First-principles data

Q: What does r²SCAN+rVV10 give for monoclinic zirconium ditelluride (ZrTe2) [C2/m]?
A: The density of states N(E) averaged over approximately EF ± 0.4 eV is 0.282 states/eV per atom.

Task: estimate the DFT (r2SCAN) result for a Bi-for-Sn substitution (Bi_Sn) in chalcopyrite zinc tin phosphide [I-42d] (substitution level 1/8) (remark: doubtful).
Answer: total spin magnetic moment of the cell 0.110 Bohr magnetons and largest on-site spin moment 0.012 Bohr magnetons

Q: What does DFT (r2SCAN) give for the orthorhombic ordered NbAs0.5P0.5(010) surface [Imm2] (8.5-Å-thick slab)?
A: The work function φ is 4.7 eV.

Q: What does PET-OMat-S (machine-learned potential) give for the monoclinic Co6Ru(001) surface [C2/m] (11.0-Å-thick slab)?
A: The E_surf is 2.7 J/m^2.

Q: What does DFT (PBEsol) give for TiTaSi4 [F222]?
A: The density of states N(E) averaged over approximately EF ± 0.2 eV is 0.263 states/eV per atom.

Q: What does DFT (r2SCAN) give for monoclinic ordered Ge0.5Si2.5N4 [Pm]?
A: The computed widest band gap in the vicinity of the Fermi level is 4.675 eV and the computed energy separation between the highest filled and lowest empty states is 4.675 eV.

Q: What does DFT (PBEsol) give for KLiTa2O6 [Pmm2]?
A: The a is 3.969 Å, the unit-cell edge length b is 7.935 Å, the lattice parameter c is 3.980 Å, the ρ is 6.675 g/cm3, the ⟨dNN⟩ is 2.027 Å and the average distance from Li to its 4 nearest neighbors is 2.032 Å.

Task: estimate the DFT (r2SCAN) result for pyrite-type PtSb2 [Pa-3].
Answer: a 6.504 Å
Measurements on PtSb2 (Pa-3) find a = 6.43 Å (cubic).

Task: estimate the PBE+D3(BJ) result for monoclinic Zr2HfSSe5 [Cm].
Answer: mean atomic volume 24 Å³ per atom

Q: What does MACE-MPA-0 (machine-learned potential) give for trigonal Ga2CO [P3m1]?
A: The wavenumber of the lowest-lying optical phonon at the Brillouin zone centre (negative if imaginary) is 95.10 cm^-1.

Q: What does DFT (PBEsol) give for the tetragonal AgLiCl2(110) surface [P4/mmm] (5.3-Å-thick slab)?
A: The ⟨dNN⟩ is 2.537 Å, the film thickness t from the outermost nuclear positions is 3.239 Å and the minimum nearest-neighbour distance is 2.419 Å.

Task: estimate the DFT (PBEsol) result for D019 SnNi3.
Answer: a 5.231 Å and lattice parameter c 4.194 Å
Measurements on it find a = 5.29 Å (hP8).

Task: estimate the DFT (LDA) result for the (100) surface of orthorhombic ZnGeN2 [Pna21] (8.2 Å film) (remark: doubtful: it includes the strain energy of another functional's geometry).
Answer: E_surf 2.0 J/m^2

Q: What does DFT (PBE) give for orthorhombic Zr2YLaO7 [Imma]?
A: The ΔHf is -3.5 eV/atom.

Q: What does DFT (PBEsol) give for Ta2N [P-31m]?
A: The ΔHf is -1.1 eV/atom.
In the lab, it shows a formation enthalpy of -270.7 kJ/mol (298.15 K, combustion bomb calorimetry).

Task: estimate the BLYP result for the (110) surface of Ni2AgSn [Fm-3m] (4.3 Å film).
Answer: density of states N(E) averaged over approximately EF ± 0.2 eV 0.529 states/eV per atom

Task: estimate the vdW-DF-cx result for the orthorhombic AuCoSi2(100) surface [Pmn21] (7.0-Å-thick slab).
Answer: work function φ 4.7 eV

Task: estimate the DFT (PBE) result for the tetragonal ordered SrHf0.5Zr0.5O3(100) surface [I4/m] (5.8-Å-thick slab).
Answer: E_surf 1.0 J/m^2

Q: What does PBE+D3(BJ) give for a two-dimensional structure of hexagonal tantalum diselenide (TaSe2) [P63/mmc] (2L)?
A: The cleaving energy is 0.6 J/m^2.

Q: What does DFT (PBEsol) give for a Br-for-Se substitution (Br_Se) in tetragonal TlNi2Se2 [I4/mmm] (substitution level 1/10)?
A: The density of states N(E) averaged over approximately EF ± 0.4 eV is 0.709 states/eV per atom.

Task: estimate the DFT (PBEsol) result for the (11-20) surface of RhPt [R-3m] (6.8 Å film).
Answer: work function φ 5.0 eV

Q: What does PET-OMat-S (machine-learned potential) give for a Zn-for-Al substitution (Zn_Al) (11-fold site) in delta-Ni2Al3 [P-3m1] (substitution level 1/18)?
A: The substitution energy E_sub is 0.8 eV.

Q: What does hybrid DFT (HSE06) give for a neutral vacant Te site (Vac_Te) (next to 3 Sb) in a sheet of ScSnSbTe4 (supercell of 28 atoms)?
A: The computed energy separation between the highest filled and lowest empty states is 0.000 eV.

Q: What does DFT (PBEsol) give for a C-for-N substitution (C_N) (next to 1 Ge) in trigonal cadmium germanium nitride (CdGeN2) [P3m1] (doped with 25% carbon)?
A: The a is 3.250 Å, the lattice parameter c is 5.893 Å, the average nearest-neighbor distance at the doped site is 1.877 Å and the change in average atomic volume is 0.476 %.